{"formula": "spinel dilithium molybdate", "xc": "DFT (r2SCAN)", "remark": "doubtful: it includes the strain energy of another functional's geometry", "formation enthalpy [eV/atom]": -2.31, "experiment": "Li2MoO4 (R-3): formation enthalpy -1520 kJ/mol (298.15 K, National Bureau of Standards evaluation of thermochemical measurements)"}
{"formula": "NbZrSi", "sg": "P3m1, trigonal", "xc": "DFT (PBEsol)", "formation enthalpy [eV/atom]": -0.20}
{"formula": "CuAu-ordered AlGaN2", "xc": "DFT (PBE)", "formation enthalpy [eV/atom]": -0.93}
{"formula": "cubic titanium dihydride", "xc": "DFT (PBEsol)", "formation enthalpy [eV/atom]": -0.61, "experiment": "formation enthalpy -144 kJ/mol (cubic, 298 K)"}
{"formula": "CuLuS2", "sg": "P3m1, trigonal", "xc": "revPBE", "formation enthalpy [eV/atom]": -1.28}
{"formula": "Al2InScN4", "sg": "P4mm, tetragonal", "xc": "DFT (PBEsol)", "formation enthalpy [eV/atom]": -1.05}
{"formula": "HfSiC2", "sg": "P-4m2, tetragonal", "xc": "DFT (r2SCAN)", "remark": "doubtful", "formation enthalpy [eV/atom]": -0.14}
{"formula": "NbVC", "sg": "P3m1", "xc": "SCAN", "formation enthalpy [eV/atom]": -0.53}